[PET-MAD-S 1.6 (machine-learned potential)] In2ScAlN4 in P3m1, on the lattice of In2GaAlN4: arithmetic mean of the Voigt and Reuss shear moduli = 55.85 GPa, E_Hill = 153.1 GPa, elastic stiffness coefficient c11 = 279.7 GPa, elastic stiffness coefficient c12 = 154.8 GPa, elastic stiffness coefficient c13 = 150.4 GPa, elastic stiffness coefficient c33 = 298.7 GPa
[PET-OMAD-S (machine-learned potential)] trigonal ScGa4AlN6 in P3m1: arithmetic mean of the Voigt and Reuss shear moduli = 79.25 GPa, E_Hill = 206.3 GPa, elastic stiffness coefficient c11 = 302.5 GPa, elastic stiffness coefficient c12 = 118.8 GPa, elastic stiffness coefficient c13 = 97.96 GPa, elastic stiffness coefficient c33 = 325.1 GPa
[PBE+D3(BJ)] beta-GaSe: arithmetic mean of the Voigt and Reuss shear moduli = 18.90 GPa, E_Hill = 47.26 GPa, elastic stiffness coefficient c11 = 92.33 GPa, elastic stiffness coefficient c12 = 24.66 GPa, elastic stiffness coefficient c13 = 10.48 GPa
[PET-OMat-S (machine-learned potential)] rhombohedral Ga6InN7 in R-3m: arithmetic mean of the Voigt and Reuss shear moduli = 119.3 GPa, E_Hill = 296.0 GPa, elastic stiffness coefficient c11 = 383.1 GPa, elastic stiffness coefficient c12 = 118.1 GPa, elastic stiffness coefficient c13 = 69.19 GPa, elastic stiffness coefficient c33 = 429.9 GPa
[PET-OMat-S (machine-learned potential)] hexagonal LiSrP in P-62m: arithmetic mean of the Voigt and Reuss shear moduli = 27.72 GPa, E_Hill = 68.49 GPa, elastic stiffness coefficient c11 = 67.12 GPa, elastic stiffness coefficient c12 = 28.27 GPa, elastic stiffness coefficient c13 = 26.27 GPa, elastic stiffness coefficient c33 = 96.71 GPa
[EAM (force field)] face-centered cubic Co: arithmetic mean of the Voigt and Reuss shear moduli = 59.92 GPa, E_Hill = 161.4 GPa, elastic stiffness coefficient c11 = 213.5 GPa, elastic stiffness coefficient c12 = 157.4 GPa, elastic stiffness coefficient c44 = 99.08 GPa [measured: Young's modulus 199.7 GPa (β (fcc), 298 K), C11 225 GPa (298 K), C12 160 GPa (298 K), C44 92 GPa (298 K); Co (P63/mmc): shear modulus 76.532 GPa]
[PET-MAD-S 1.6 (machine-learned potential)] body-centered cubic Na: arithmetic mean of the Voigt and Reuss shear moduli = 3.40 GPa, E_Hill = 9.02 GPa, elastic stiffness coefficient c11 = 10.63 GPa, elastic stiffness coefficient c12 = 7.75 GPa, elastic stiffness coefficient c44 = 5.95 GPa, ν_VRH = 0.327 [measured: shear modulus 2.1 GPa (Voigt-Reuss-Hill average of measured elastic constants), Young's modulus 6.8 GPa (bcc, 298 K), C11 7.3 GPa (300 K), C12 6.33 GPa (single crystal, 298 K), C44 4.19 GPa (single crystal, 299 K, adiabatic), Poisson's ratio 0.315 (bcc, 90 K)]
[SevenNet-0+D3(BJ) (machine-learned potential)] monoclinic ScGaO3 in C2/m: arithmetic mean of the Voigt and Reuss shear moduli = 59.31 GPa, E_Hill = 156.2 GPa, ν_VRH = 0.317, longitudinal sound speed in the polycrystalline material = 6.981 km s⁻¹, transverse sound velocity vt of the polycrystalline aggregate = 3.616 km s⁻¹, elastic Debye temperature θD = 527.7 K
[PET-OMat-S (machine-learned potential)] trigonal In2BSb3 in P-3m1: arithmetic mean of the Voigt and Reuss shear moduli = 11.20 GPa, E_Hill = 30.74 GPa, elastic stiffness coefficient c11 = 75.18 GPa, elastic stiffness coefficient c12 = 39.46 GPa, elastic stiffness coefficient c13 = 26.76 GPa, elastic stiffness coefficient c33 = 44.24 GPa
[PBE] zinc-blende SnC: arithmetic mean of the Voigt and Reuss shear moduli = 84.99 GPa, E_Hill = 206.9 GPa, elastic stiffness coefficient c11 = 196.1 GPa, elastic stiffness coefficient c12 = 84.88 GPa, elastic stiffness coefficient c44 = 113.0 GPa
[MACE-MPA-0 (machine-learned potential)] orthorhombic ZrNbGe2 in Immm: arithmetic mean of the Voigt and Reuss shear moduli = 43.48 GPa, E_Hill = 118.9 GPa, highest Gamma-point phonon wavenumber of the calculated cell = 245.2 1/cm
[PBE+D3(BJ)] rhombohedral Bi2Te3 in R-3m: arithmetic mean of the Voigt and Reuss shear moduli = 23.54 GPa, E_Hill = 58.65 GPa, elastic stiffness coefficient c11 = 75.22 GPa, elastic stiffness coefficient c12 = 18.25 GPa, elastic stiffness coefficient c13 = 27.73 GPa [measured: shear modulus 18 GPa (polycrystal, 300 K, resonant ultrasound), Young's modulus 32 GPa, C11 68.47 GPa (single crystal, 300 K, sound velocity), C12 21.77 GPa (single crystal, 300 K), C13 27.04 GPa (single crystal, 300 K)]
[PET-OMAD-S (machine-learned potential)] tetragonal KMgBi in P4/nmm: arithmetic mean of the Voigt and Reuss shear moduli = 12.49 GPa, E_Hill = 30.99 GPa, elastic stiffness coefficient c11 = 44.67 GPa, elastic stiffness coefficient c12 = 9.36 GPa, elastic stiffness coefficient c13 = 10.73 GPa, elastic stiffness coefficient c33 = 30.54 GPa
[r2SCAN+rVV10] hexagonal Pb3BPO3 in P63/mmc: arithmetic mean of the Voigt and Reuss shear moduli = 26.19 GPa, E_Hill = 68.15 GPa, elastic stiffness coefficient c11 = 143.3 GPa, elastic stiffness coefficient c12 = 66.64 GPa, elastic stiffness coefficient c13 = 30.82 GPa, elastic stiffness coefficient c33 = 53.11 GPa
[MACE-MPA-0 (machine-learned potential)] trigonal MgCu5O6 in P3m1: arithmetic mean of the Voigt and Reuss shear moduli = 18.78 GPa, E_Hill = 53.71 GPa, elastic stiffness coefficient c11 = 163.7 GPa, elastic stiffness coefficient c12 = 134.5 GPa, elastic stiffness coefficient c13 = 102.8 GPa, elastic stiffness coefficient c33 = 156.8 GPa
[PBEsol] Hg4S3Se in P3m1 (remark: doubtful): arithmetic mean of the Voigt and Reuss shear moduli = 14.70 GPa, E_Hill = 40.65 GPa, elastic stiffness coefficient c11 = 77.91 GPa, elastic stiffness coefficient c12 = 52.00 GPa, elastic stiffness coefficient c13 = 41.70 GPa, elastic stiffness coefficient c33 = 90.26 GPa
[PBEsol] tetragonal Sn2SeTe in P4/mmm, under 1.5 GPa pressure: arithmetic mean of the Voigt and Reuss shear moduli = 29.26 GPa, E_Hill = 74.96 GPa, elastic stiffness coefficient c11 = 96.32 GPa, elastic stiffness coefficient c12 = 66.81 GPa, elastic stiffness coefficient c13 = 8.29 GPa, elastic stiffness coefficient c33 = 153.7 GPa
[PET-OMAD-S (machine-learned potential)] cubic RbI in Pm-3m, in the unit cell of CsI: arithmetic mean of the Voigt and Reuss shear moduli = 5.44 GPa, E_Hill = 13.21 GPa, elastic stiffness coefficient c11 = 23.47 GPa, elastic stiffness coefficient c12 = -0.18 GPa, elastic stiffness coefficient c44 = 3.04 GPa, ν_VRH = 0.214 [measured: unstrained RbI (Fm-3m): shear modulus 5 GPa, Young's modulus 13 GPa (polycrystal, 298 K), Poisson's ratio 0.31 (polycrystal, 298 K)]
[SevenNet-l3i5 (machine-learned potential)] orthorhombic HfV3O8 in Immm: arithmetic mean of the Voigt and Reuss shear moduli = 87.00 GPa, E_Hill = 230.5 GPa
[PET-OMat-S (machine-learned potential)] tetragonal PdAgAl4 in P4/mmm: arithmetic mean of the Voigt and Reuss shear moduli = 37.40 GPa, E_Hill = 98.45 GPa, elastic stiffness coefficient c11 = 162.1 GPa, elastic stiffness coefficient c12 = 26.33 GPa, elastic stiffness coefficient c13 = 78.61 GPa, elastic stiffness coefficient c33 = 112.4 GPa
[PET-MAD-S 1.6 (machine-learned potential)] tetragonal K2ZrWSe6 in P4/mmm: arithmetic mean of the Voigt and Reuss shear moduli = 30.42 GPa, E_Hill = 78.33 GPa, elastic stiffness coefficient c11 = 127.7 GPa, elastic stiffness coefficient c12 = 27.47 GPa, elastic stiffness coefficient c13 = 27.52 GPa, elastic stiffness coefficient c33 = 132.3 GPa
[PBEsol] tetragonal Ge4SSe3 in P4/mmm: arithmetic mean of the Voigt and Reuss shear moduli = 50.49 GPa, E_Hill = 121.4 GPa, elastic stiffness coefficient c11 = 132.6 GPa, elastic stiffness coefficient c12 = 64.73 GPa, elastic stiffness coefficient c13 = 6.58 GPa, elastic stiffness coefficient c33 = 191.1 GPa
[PET-OMat-S (machine-learned potential)] trigonal Cd2SeTe in P3m1: arithmetic mean of the Voigt and Reuss shear moduli = 13.71 GPa, E_Hill = 36.78 GPa, elastic stiffness coefficient c11 = 58.18 GPa, elastic stiffness coefficient c12 = 31.64 GPa, elastic stiffness coefficient c13 = 25.69 GPa, elastic stiffness coefficient c33 = 65.39 GPa
[PET-OMat-S (machine-learned potential)] In2Ag3Sn2 in C2/m: arithmetic mean of the Voigt and Reuss shear moduli = 15.66 GPa, E_Hill = 42.33 GPa, ν_VRH = 0.351, longitudinal sound speed in the polycrystalline material = 2.901 km s⁻¹, transverse sound velocity vt of the polycrystalline aggregate = 1.389 km s⁻¹, elastic Debye temperature θD = 163.3 K